DFT results

Within r²SCAN+rVV10, Tm13In2 (C2/m) is found to have a volume of 28.2 Å³/atom.
BaW2O6 (Cmcm) was studied in DFT-HSE06, where its volume equals 13.9 Å³/atom.
Tl2WO4 (C2) was studied in r²SCAN+rVV10, where its volume equals 18.9 Å³/atom.
Within r²SCAN+rVV10, RbKSn2O3 (rubidium potassium tin oxide) (R-3m) is found to have a volume of 21.8 Å³/atom.
TmRu2 (P63/mmc) was studied in DFT-r2SCAN, where its volume equals 17.1 Å³/atom.
Li2Mn3(BO3)3 (P1) was studied in r²SCAN+U, where its volume equals 10.4 Å³/atom.
RaGe4O9 (P321) was studied in DFT-HSE06, where its volume equals 13.6 Å³/atom.
Within DFT-PBEsol, WGeAs (C2/m) is found to have a volume of 16.6 Å³/atom.
Within r²SCAN+U, Sr2GaTaO6 (strontium gallium tantalum oxide) (I4/m) is found to have a volume of 12.3 Å³/atom. As measured, Sr2GaTaO6 (I4/m) has a volume of 12.27 Å³/atom (298 K, diffraction).
Within DFT-r2SCAN, Sr2Ca(BO3)2 (C2/m) is found to have a volume of 12.5 Å³/atom.
SrZn2N2 (strontium zinc nitride) (P-3m1) was studied in DFT-r2SCAN, where its volume equals 13.4 Å³/atom.
RbCu3Se2 (rubidium copper selenide) (P-3m1) was studied in DFT-HSE06, where its volume equals 29.0 Å³/atom.
MgHg2CdS4 (I-42m) was studied in r²SCAN+rVV10, where its volume equals 24.6 Å³/atom.
La3BiO (lanthanum bismuth oxide) (Pm-3m) was studied in r²SCAN+rVV10, where its volume equals 25.8 Å³/atom.
Within r²SCAN+rVV10, ordered Mg0.5Hg0.5Te (I-42d) is found to have a volume of 34.0 Å³/atom.
Within DFT-HSE06, Cd4TeSeS2 (I-4) is found to have a volume of 28.6 Å³/atom.
Within DFT-r2SCAN, TaV2C (tantalum vanadium carbide) (C2/m) is found to have a volume of 12.6 Å³/atom.
ordered Sn0.25Si0.75 (Pm-3m) was studied in DFT-r2SCAN, where its volume equals 18.2 Å³/atom.
Li2MgTiO4 (lithium magnesium titanium oxide) (C2) was studied in DFT-r2SCAN, where its volume equals 8.9 Å³/atom.
PrNi4As2 (praseodymium nickel arsenide) (P42/mnm) was studied in DFT-r2SCAN, where its volume equals 14.6 Å³/atom.
Within DFT-PBEsol, MgHf3N4 (Pm-3m) is found to have a volume of 11.1 Å³/atom.
Within vdW-DF3-opt2, BaSrO2 (R-3m) is found to have a volume of 19.0 Å³/atom.
anatase-type ZrO2 (I41/amd) was studied in r²SCANh, where its volume equals 14.3 Å³/atom. Experiment gives ZrO2 (P21/c) a volume of 11.72 Å³/atom (diffraction).
Within DFT-r2SCAN, LaCd2Al3 (P6/mmm) is found to have a volume of 21.8 Å³/atom.